crystal, space group, case, theory, cell volume per atom [A^3/atom], experiment
Ga2AlN3, I-4m2, -, PBEsol, 11, -
In4NP3, R3m, [1-100] axis strained uniaxially by -2%, PBE, 24, -
sinoite (disilicon dinitride oxide), -, -4.5% (010) biaxial strain, PET-OMat-S (machine-learned potential), 11, unstrained Si2N2O (Cmc21): volume = 11.70 Å³/atom (diffraction)
Ge2V2Te5, P-3m1, -, rVV10, 27, -
GeSiO4, P63, +1.5% uniaxial strain along [0001], PET-OMAD-S (machine-learned potential), 17, -
Pb2SnTiO6, Amm2, -, PBE, 15, -
HfVAlC, P-3m1, "0% unlike-species pairs, P-3m1 ordering", MACE-MPA-0 (machine-learned potential), 14, -
titanium orthosilicate (TiSiO4), Cmmm, -3% (001) biaxial strain, rigid-ion Morse (force field), 9, -
SnSi2O6, C2, -0.8% (001) biaxial strain, vdW-DF-cx, 13, -
cubic perovskite magnesium zirconium trioxide, -, -, revPBE, 14, -
sodium iron trifluoride (NaFeF3), Cmcm, spin-unpolarized, PBE, 11, "NaFeF3 (Cmcm): volume = 11.95 Å³/atom (300 K, diffraction)"
calcium manganese oxide (CaMnO3), R-3, -, PBEsol, 11, -